{"formula": "Sr2ZrTiO6", "sg": "No. 225", "xc": "DFT-PBEsol", "atomic volume [A^3/atom]": 12.9}
{"formula": "Ca3SiO5", "sg": "No. 140", "xc": "DFT-r2SCAN", "atomic volume [A^3/atom]": 12.2, "lab value": "Ca3SiO5 (Cm): volume 13.36 Å³/atom (diffraction)"}
{"formula": "Pb4CdTe5", "sg": "No. 139", "xc": "DFT-HSE06", "atomic volume [A^3/atom]": 33.3}
{"formula": "MgInH5", "sg": "Immm", "xc": "DFT-HSE06", "atomic volume [A^3/atom]": 12.2}
{"formula": "Re2AlGaSi2", "sg": "No. 119", "xc": "DFT-r2SCAN", "atomic volume [A^3/atom]": 13.6}
{"formula": "Cu3In2Sn", "sg": "No. 38", "xc": "DFT-r2SCAN", "atomic volume [A^3/atom]": 18.3}
{"formula": "La2Ru3CoZn4", "sg": "No. 115", "xc": "DFT-r2SCAN", "atomic volume [A^3/atom]": 18.4}
{"formula": "ordered GaSb0.5As0.5", "sg": "No. 46", "xc": "DFT-r2SCAN", "atomic volume [A^3/atom]": 27.2}